Relaxed structures from a DFT study of La on Zn's site in ZnTe (F-43m)

They can include metastable forms and reference structures, such as a clean host or a free molecule. Learned potentials proposed many of the starting structures, and made any amorphous part.

A periodic cell (LaTe27Zn26, charge -1), relaxed in r2SCAN+rVV10 with forces of up to 0.16 eV/Å left:
54
Lattice="9.1221 0 -9.1221 0 9.1221 -9.1221 9.1221 9.1221 0" pbc="T T T"
Zn 12.002 11.997 -18.199
Zn 15.01 15.091 -17.953
Te 10.413 10.372 -16.954
Te 13.58 13.464 -16.657
Te 16.633 16.659 -16.566
Zn 9.167 11.999 -15.366
Zn 12.044 9.244 -15.32
Zn 12.199 15.144 -15.172
Zn 9.153 6.128 -15.131
Zn 6.062 9.152 -15.128
Te 13.592 10.698 -13.768
Te 10.711 13.467 -13.791
Te 16.738 13.716 -13.677
Te 13.691 16.706 -13.675
Te 10.681 7.66 -13.648
Te 7.616 10.672 -13.646
Zn 9.42 15.088 -12.35
Zn 9.191 3.187 -12.173
Zn 3.12 9.152 -12.176
Zn 15.145 9.401 -12.22
Zn 6.108 6.107 -12.135
Zn 12.194 6.171 -12.1
Zn 9.142 9.159 -12.13
Zn 12.213 12.153 -12.108
Te 10.8 16.664 -10.728
Te 10.717 4.611 -10.611
Te 7.633 7.61 -10.611
Te 4.604 10.673 -10.625
Te 10.671 10.659 -10.58
Te 13.682 13.721 -10.628
Te 7.654 13.751 -10.59
Te 16.897 11.067 -10.462
Te 13.59 7.539 -10.387
Zn 6.062 3.193 -9.054
Zn 3.112 6.134 -9.085
Zn 9.155 6.082 -9.088
Zn 6.117 9.158 -9.098
Zn 9.185 12.227 -9.059
Zn 12.165 9.19 -8.981
Te 10.696 7.579 -7.551
Te 4.598 7.663 -7.555
Te 7.666 10.658 -7.569
Te 10.691 13.757 -7.552
Te 7.631 4.611 -7.526
Te 13.716 10.719 -7.535
Zn 9.27 9.19 -6.08
Zn 3.105 3.143 -6.017
Zn 6.148 6.173 -6.043
Zn 6.137 12.149 -6.025
Te 7.867 7.538 -4.649
Te 4.617 4.672 -4.504
Te 10.712 10.719 -4.524
Zn 6.119 3.119 -3.004
La 7.694 8.008 -1.426

A periodic cell (LaTe27Zn26, charge -2, atomic moments summing to 0.5 μB), relaxed in r2SCAN+rVV10 with forces of up to 0.20 eV/Å left:
54
Lattice="9.1221 0 -9.1221 0 9.1221 -9.1221 9.1221 9.1221 0" pbc="T T T"
La 9.87 9.847 -18.194
Zn 15.368 15.375 -18.161
Te 13.887 13.839 -16.668
Te 16.848 16.939 -16.736
Te 11.563 11.1 -16.147
Zn 9.057 6.201 -15.155
Zn 12.111 15.113 -15.161
Zn 15.119 12.079 -15.051
Te 10.519 13.527 -13.788
Te 7.558 10.644 -13.666
Te 16.679 13.714 -13.692
Te 13.672 16.702 -13.726
Te 10.621 7.608 -13.574
Te 13.67 10.448 -13.65
Zn 12.188 12.096 -12.285
Zn 18.124 12.199 -12.151
Zn 9.127 15.043 -12.245
Zn 12.146 18.174 -12.206
Zn 6.052 6.093 -12.139
Zn 12.147 6.09 -12.132
Zn 9.082 9.149 -12.134
Zn 15.155 9.082 -12.133
Zn 6.058 12.134 -12.124
Te 10.72 16.5 -10.806
Te 16.509 10.739 -10.708
Te 13.622 13.656 -10.711
Te 10.615 4.537 -10.613
Te 7.576 7.612 -10.622
Te 13.668 7.572 -10.567
Te 4.494 10.611 -10.626
Te 10.624 10.667 -10.627
Te 7.575 13.684 -10.606
Zn 5.985 3.141 -9.117
Zn 12.353 3.278 -9.096
Zn 3.127 6.101 -9.1
Zn 9.088 6.099 -9.095
Zn 6.067 9.13 -9.079
Zn 12.136 9.15 -9.1
Zn 9.13 12.202 -9.081
Te 7.602 4.534 -7.597
Te 4.654 7.556 -7.566
Te 10.633 7.587 -7.571
Te 7.586 10.666 -7.567
Te 13.634 10.683 -7.568
Te 10.62 13.754 -7.562
Zn 2.017 8.196 -7.063
Zn 9.077 2.663 -6.428
Zn 6.132 6.067 -6.058
Zn 9.085 9.115 -6.059
Zn 15.189 9.122 -6.097
Zn 2.987 3.09 -6.041
Te 4.558 4.562 -4.527
Te 7.62 7.57 -4.501
Te 10.592 10.649 -4.516
